Simulation summary

Compound	Symmetry	System	experimental value	Functional	Result
CdAgCa	Pnma	wavelength: 350, thickness: 10	-	DFT (PBEsol)	b* 3; CIELAB chroma 4; flat-surface absorptance averaged over the solar spectrum 27 %; daylight transmittance at a film thickness of 10 nm 35 %; energy width of the hyperbolic regime 0.00 eV; reflectance difference between polarizations at 350 nm 3 points
SrPb3GeSe5	R3m	-	-	r²SCAN+rVV10	ΔHf -0.88 eV/atom
Sn3Ba	P6_3/mmc	compare: mixture	volume = 30.93 Å³/atom (120 K, diffraction), formation enthalpy = -46.5 kcal/mol (298 K)	RPBE	volume V from the Hammer–Hansen–Nørskov functional (RPBE) 33.85 Å3/atom; RPBE formation energy -0.427 eV/atom
PtYSi	Pnma	-	-	r²SCAN+rVV10	calculated density 9.36 g/cm³; decomposition energy ΔEd (compound minus competing phases) 8 meV per atom; E_coh 6.38 eV/atom; N(EF) 0.40 per eV per atom